Calculated properties

nickeline (NiAs) (#194) by r²SCAN → density of states within about 0.2 eV of the Fermi energy 0.481 states/eV per atom
Ni4GeSi3 (R3), +0.5% biaxial strain in the (0001) plane by PBEsol → density of states within about 0.2 eV of the Fermi energy 0.358 states/eV per atom
ZrSiC2 (P3m1) by PBEsol → hole eff. mass (directional harmonic avg.) 0.570 m0
Co2Si (Pnma) by PBEsol → mean atomic volume 10.2 Å³ per atom [experiment: volume = 10.89 Å³/atom (diffraction)]